ZrSe2 [R-3m], -0.75% biaxial strain in the (0001) plane; HSE06+D3; computed smallest direct gap 1.825 eV; energy relative to the unstrained cell 1.012 meV/atom; mean in-plane stress, positive in tension -1.019 GPa; vs measured: unstrained ZrSe2 (P-3m1): smallest direct gap = 1.61 eV
Zn₂Pb₂Se₃Te [R3m]; mTASK; computed smallest direct gap 2.241 eV
zinc blende AlN, -3% biaxial strain in the (001) plane; GGA-PBEsol; computed smallest direct gap 4.226 eV; vs measured: AlN (F-43m): smallest direct gap = 5.93 eV (film, spectroscopic ellipsometry)
AtCl3 [Cmc21]; LDA; computed smallest direct gap 1.061 eV
Mg4STe3 [Cm]; PBE0; computed smallest direct gap 3.438 eV
post-perovskite SnCaO₃, +2% uniaxial strain along [100], other dimensions held; GW (G0W0 from PBEsol); computed smallest direct gap 3.945 eV
Al₅GaP₃As₃ [P3m1]; HSE; computed smallest direct gap 2.394 eV
Al₂Ga₃P₃As₂ [Imm2], on the lattice of In3Al2P3As2; N12; computed smallest direct gap 0.864 eV
N₂O [Pnma], at 2 GPa; DD-RSH-CAM; computed smallest direct gap 10.90 eV
Al₃GaN₄ [R-3m]; WC; computed smallest direct gap 3.841 eV; vs measured: Al3GaN4 (alloy, P63mc): band gap = 5.2 eV (film, doped, 295 K, photoluminescence)
NH4At [Imm2], -1% biaxial strain in the (001) plane; r²SCAN; computed smallest direct gap 3.451 eV
WMgS₄ [P2/c]; HSE; computed smallest direct gap 0.464 eV; hole mass (harmonic mean over directions) 0.489 m_e
Ca4P2IBr [P2/m]; MN15-L; computed smallest direct gap 1.948 eV
ScRbGeBr₃Cl₃ [P1]; LC-ωPBE; computed smallest direct gap 9.172 eV
Al₆P₂AsSb₃ [P3m1]; PBEsol+D3(BJ); computed smallest direct gap 0.324 eV
CaMgS₂ [R-3m]; LDA (VWN); computed smallest direct gap 3.358 eV
TiSiC₂ [R3m], +1% uniaxial strain along [0001]; WC; computed smallest direct gap 1.319 eV
CdAg₂GeSe₂Te₂ [Fmm2], on the lattice of Ag2CdSiSe2Te2; HISS; computed smallest direct gap 0.779 eV
Hg₃BeMg₂Te₆ [P3m1]; HSE; computed smallest direct gap 0.745 eV
CaSr₂BaSe₄ [Cmmm], +1.5% biaxial strain in the (010) plane; GLLB-SC; computed smallest direct gap 4.221 eV
BeRbAs [P-6m2]; HSE; computed smallest direct gap 1.551 eV
tetragonal MoSrO₄, -0.75% biaxial strain in the (001) plane; HSE; computed smallest direct gap 5.270 eV
LaCu2InO4 [P-3m1]; B3PW91; computed smallest direct gap 2.612 eV
MoW₃S₂Se₆ [P3m1], +1.5% biaxial strain in the (0001) plane, other dimensions held; optPBE-vdW; computed smallest direct gap 0.484 eV